{"compound": "Au2TeBr6", "space_group": "R-3", "method": "vdW-DF-cx", "volume [Å^3/atom]": 27.7}
{"compound": "Na2BePbP2", "space_group": "P3m1", "system": "-1% biaxial strain in the (0001) plane", "method": "B1WC", "computed direct band gap [eV]": 1.285, "E_strained − E_unstrained [meV atom⁻¹]": 2.105, "mean in-plane stress σ∥ (positive = tensile) [GPa]": -1.441}
{"compound": "CsRbPdSe2", "space_group": "Imm2", "method": "r²SCAN+SOC", "remark": "doubtful: it includes the strain energy of another functional's geometry", "energy per atom referenced to the C2/m-ordered phase with 71% unlike pairs [meV atom⁻¹]": 0.886}
{"compound": "Ba2Pt3AuSn4", "space_group": "P-4m2", "method": "HSE06 hybrid DFT", "formation energy from the elements [eV atom⁻¹]": -0.83}
{"compound": "iron disilicide (FeSi2)", "space_group": "I4/mmm", "method": "r²SCAN+rVV10", "volume [Å^3/atom]": 11.9, "measured": "FeSi2 (P4/mmm): volume 12.88 Å³/atom (diffraction)"}
{"compound": "AlGeSb", "space_group": "P-3m1", "system": "on the lattice of GaGeSb", "method": "DFT (PBEsol)", "computed electronic band gap [eV]": 0.00}
{"compound": "RhFe7", "space_group": "Fm-3m", "method": "WC", "DOS near EF (about ±0.2 eV) [states/eV per atom]": 1.388, "spin polarization P close to the Fermi level [%]": -40.94, "maximum local spin moment [Bohr magnetons]": 2.781}
{"compound": "CrRu2ZnCd", "space_group": "Pmmn", "system": "on the lattice of CrRu2ZnGa", "method": "BEEF-vdW", "DOS near EF (about ±0.4 eV) [states/eV per atom]": 0.838, "spin polarization P close to the Fermi level [%]": 22.57, "maximum local spin moment [Bohr magnetons]": 0.720}